First-principles data

At the PET-OMat-S (machine-learned potential) level, W3Te4 [P6_3/m, hexagonal] (+3% uniaxial strain along [1-100], other dimensions held) (remark: without LO-TO splitting) shows a top optical phonon of 198 cm⁻¹.
At the MACE-MPA-0 (machine-learned potential) level, GaAl3AsBi3 [P3m1, trigonal] (remark: without LO-TO splitting) shows a top optical phonon of 304 cm⁻¹.
According to HSE, Ti4GeSi7 [P4mm, tetragonal] has a volume of 14.2 Å³ per atom.
According to GGA-PBEsol, ZrTa3Nb4 [P4/mmm, tetragonal] has a density of states within about 0.2 eV of the Fermi level of 1.582 states/eV per atom, a shear modulus (Hill average) of 39.78 GPa, a Young's modulus (Hill average) of 110.9 GPa, an elastic constant C11 of 223.6 GPa, an elastic constant C12 of 157.7 GPa and an elastic constant C13 of 142.1 GPa.
At the TASK level, Sr2ScBiO6 [I4/m] shows a mean electron mass of 0.52 electron masses.
According to GGA-PBEsol, W5Fe [P4/mmm] has a density of states within about 0.2 eV of the Fermi level of 0.599 states/eV per atom, a spin polarisation near the Fermi level of 7.86 %, a shear modulus (Hill average) of 129.3 GPa, a Young's modulus (Hill average) of 339.3 GPa, an elastic constant C11 of 485.1 GPa and an elastic constant C12 of 212.5 GPa.
According to TASK, AgGaSiSe4 [I-4] has a mean electron mass of 0.28 electron masses.
According to GGA-PBEsol, Ta2VCN2 [Ama2, orthorhombic] has an energy of formation of -0.89 eV per atom.
According to SevenNet-0 (machine-learned potential), Sr2InO3F [P4/nmm, tetragonal] (on the lattice of Ba2InO3F) (remark: without LO-TO splitting) has a top optical phonon of 533 cm⁻¹.
According to rev-vdW-DF2+SOC, ScTiPt2 [P4/mmm, tetragonal] (on the lattice of ScTiNi2) has a density of states within about 0.2 eV of the Fermi level of 0.991 states/eV per atom.
At the DFT-LDA level, BiSbO4 [I4_1/a, tetragonal] shows a volume of 13.1 Å³ per atom. As measured, BiSbO4 (C2/c) has a volume of 12.86 Å³/atom (293 K, diffraction).
According to r²SCAN, TiTaC2 [P4mm, tetragonal] has a calculated band gap of 0.00 eV.
According to GGA-PBEsol, chlorargyrite (AgCl) (-0.8% uniaxial strain along [111]) has a static permittivity of 12.4. In experiments on unstrained AgCl (rock salt (B1), Fm-3m), the static permittivity is 12.3 (at 1 MHz).
At the HSEsol level, Ta2Nb3 [Fmmm, orthorhombic] shows a volume of 17.6 Å³ per atom.
According to PBEsol+DMFT, TaIrNi [P6_3/mmc, hexagonal] has a largest lasting moment of a d shell in the paramagnet of 0.005 μB, a largest instantaneous moment of a d shell of 1.039 μB and a mass enhancement of the quasiparticles of 1.045.
According to r²SCAN, Cr2Mn [Cmcm, orthorhombic] (remark: without LO-TO splitting) has a top optical phonon of 335 cm⁻¹.
At the r²SCAN level, ScAl4P5 [I-4, tetragonal] shows a static permittivity of 10.3.
According to rev-vdW-DF2, Nb2IrCo5 [Amm2, orthorhombic] has a volume of 12.4 Å³ per atom.
According to PET-OMAD-S (machine-learned potential), L11 PtCu [R-3m] has a volume of 13.4 Å³ per atom.
At the GGA-PBEsol level, Hf2N2Te [Immm] shows a calculated band gap of 0.64 eV.
At the HSE level, Mg3CdHg2Se6 [C2/m] (on the lattice of Mg3CdHg2S6) shows a calculated band gap of 1.88 eV.
According to SevenNet-l3i5 (machine-learned potential), PdAuSn4 [P4/mmm] has an elastic constant C11 of 71.51 GPa, an elastic constant C12 of 61.13 GPa, an elastic constant C13 of 49.57 GPa, an elastic constant C33 of 68.84 GPa and an elastic constant C44 of -4.23 GPa.
According to MACE-MPA-0 (machine-learned potential), Ba2SnOS3 [Immm, orthorhombic] has a shear modulus (Hill average) of 22.48 GPa, a Young's modulus (Hill average) of 58.44 GPa, a Poisson's ratio (Hill average) of 0.300, a longitudinal speed of sound in a polycrystal of 4.041 km/s, a transverse speed of sound in a polycrystal of 2.160 km/s and an elastic Debye temperature of 246.0 K.
According to vdW-DF-cx, WTe2 [P-6m2] (remark: doubtful: it includes the strain energy of another functional's geometry) has an energy of formation of -0.05 eV per atom. Experiment gives WTe2 (Pmn21) a formation enthalpy of -38 kJ/mol, or -0.131 eV/atom (single crystal, 298.15 K, fluorine combustion calorimetry).
At the AM05 level, Ti3Cu [Pm-3n, cubic] (remark: doubtful: it includes the strain energy of another functional's geometry) shows an energy of formation of -0.06 eV per atom.
At the HSE level, K2CaCdSb2 [P-4m2, tetragonal] (+2.4% uniaxial strain along [100]) shows a lowest optical phonon at the zone centre (negative if imaginary) of 70.21 cm⁻¹.
At the r²SCAN level, In7PAs6 [R3m, rhombohedral] (at 8 GPa) shows a change in volume of -10.06 %.
According to HSE, B20 NiSi (+2.4% uniaxial strain along [001]) has a volume of 11.1 Å³ per atom. Experiment gives unstrained NiSi (Pnma) a volume of 12.09 Å³/atom (diffraction).
According to DSH, AgNCO [P21/m] has a calculated band gap of 5.73 eV.
At the GGA-PBEsol level, Cs2Ba2AsSb [P4mm, tetragonal] (at 2 GPa) shows a lowest optical phonon at the zone centre (negative if imaginary) of 28.01 cm⁻¹.
According to HSE, SnTe3 [P4/mmm, tetragonal] has a calculated band gap of 0.00 eV.
At the r²SCAN level, BaCa8As2P4 [P1, triclinic] shows a volume of 28.8 Å³ per atom.